Within r2SCAN+U, ThHfV2O9 [Cmc21] is found to have an average volume per atom of 16.2 A^3/atom. In2Te3Se2 [Cm] was studied in r2SCAN+rVV10, where its rigidity modulus equals 17 GPa and its Young modulus equals 41 GPa. Gd2Po2O7 [Fd-3m] was studied in DFT (r2SCAN) (remark: the magnetic order is undecided), where its total magnetic moment per atom equals 0.00 μ_B/atom. Within linear response in r2SCAN, TiZn2In [P4/mmm] is found to have a λ of 0.20. NH4Na2Tl3Be2InAlF14 [P1] was studied in DFT (r2SCAN), where its average volume per atom equals 12.9 A^3/atom. YBeSi [P6_3/mmc] was studied in DFT (PBEsol), where its formation energy per atom equals -0.71 eV/atom. Gd6CoTe2 [P-62m] was studied in DFT (r2SCAN), where its total magnetic moment per atom equals 5.18 μ_B/atom. Within r2SCAN+rVV10, MgH2Te2 [P-3m1] is found to have a rigidity modulus of 9 GPa and a Young modulus of 23 GPa. BaSrTi2O6 [R3m] was studied in hybrid DFT (HSE06), where its calculated Eg^dir equals 3.60 eV and its calculated band gap in the presence of spin-orbit coupling equals 3.59 eV. When Ba0.5Sr0.5TiO3 (alloy, Pm-3m) is measured, the optical gap is 3.05 eV (film, spin-coated at 5500 rpm on Si(100), annealed 850 C, reflectance Tauc plot). When BaSrTi2O6 (alloy, Pm-3m) is measured, the smallest direct gap is 3.96 eV (film, optical transmittance). Within the Boltzmann equation for a metal (on r2SCAN's electron-phonon coupling, with PBEsol's spin-orbit correction), hcp Hf is found to have a r2SCAN electron mean free path at room temperature, including any spin-orbit correction of 5.0 nm, a resistivity due to phonon scattering at room temperature, calculated with the r2SCAN functional and any correction for spin-orbit interaction of 31.19 micro-ohm cm, a r2SCAN resistivity of a square wire of width 8 nm at room temperature, including any spin-orbit correction of 45.7 micro-ohm cm, a τ_Drude (300 K, r2SCAN, SOC-corrected where applicable) of 9.3 fs, a resistivity anisotropy ρ_max/ρ_min of 1.07 and a lowest principal resistivity ρ_min at room temperature (phonon scattering only) of 29.80 micro-ohm cm. InAs [R3m] was studied in G0W0 with spin-orbit coupling, where its calculated bandgap equals 0.26 eV. Experiment gives InAs (F-43m) a band gap of 0.35 eV (bulk). AlSnNbO6 [P4_2nm] was studied in r2SCAN with the gap of HSE06, with independent particles, where its film extinction coefficient at 193 nm equals 1.28 and its Re(ñ) of the film at 193 nm equals 1.84. Within DFT (PBEsol), the (10-13) surface of BaMgBe4 [P6/mmm] is found to have a work function of 3.24 eV. Within r2SCAN+U, Ba3CdCo2O6 [C2] is found to have a bulk modulus K of 83 GPa. Si2O3 [P6_322] was studied in DFT (r2SCAN), where its average volume per atom equals 15.2 A^3/atom. Within DFT (r2SCAN), the (111) surface of VFe3 [Fm-3m] is found to have a surface energy of 2.76 J/m². LaMoO4 [C2/c] was studied in r2SCAN+U, where its total magnetic moment per atom equals 0.00 μ_B/atom. Co3Mn5O9 [P2_1] was studied in r2SCAN+U, where its rigidity modulus equals 35 GPa and its Young modulus equals 96 GPa. Within DFT (r2SCAN), Zr5BrCl3 [P3m1] is found to have a signed spin polarisation of the current (majority +, minority −) of 0.00 %, a minimum plasma frequency over all directions of 0.00 eV, a maximum directional plasma frequency ωp,max of 2.11 eV, an electron mean free path–resistivity product λρ_0 of 56.8 10⁻¹⁶ Ω m², a ρλ along the best axis of 37.9 10⁻¹⁶ Ω m² and a vF (rms) of 3.22 10⁵ m/s. SrZn5 [P6/mmm] was studied in DFT (r2SCAN), where its second-highest principal plasma energy divided by the highest equals 0.84, its planar-surface αs equals 32 %, its daylight transmittance at a film thickness of 10 nm equals 16 %, its −ε1/ε2 at 350 nm equals 1.19, its power reflection coefficient at 350 nm equals 68 % and its difference in reflectivity between polarization directions at a wavelength of 350 nm equals 5 points. Within DFT (r2SCAN), BeZr6Cl12 [R-3] is found to have a formation energy per atom of -1.90 eV/atom. LiAlTi2O6 [R3] was studied in MPB, on r2SCAN with the gap of HSE06, where its shortest wavelength with anomalous dispersion in a waveguide equals 624 nm. Within DFT (r2SCAN), LiMgB2 [R3m] (spin-orbit: if heavy) is found to have a logarithmic moment ω_log of the Eliashberg spectral function at the r2SCAN level, after any spin-orbit correction of 49.2 meV, a London magnetic penetration depth of the defect-free crystal (r2SCAN plus any SOC correction) of 43 nm, a r2SCAN superconducting coherence length in the clean limit, including any spin-orbit correction of 64 nm, a r2SCAN Fermi-surface spread of the superconducting gap Δk, including any spin-orbit correction of 278 % and a λ⟨ω²⟩ (r2SCAN, with any SOC correction) of 2243 meV². HfTiNb4S18 [Pm] was studied in vdW-DF-cx, where its formation energy per atom equals -0.99 eV/atom.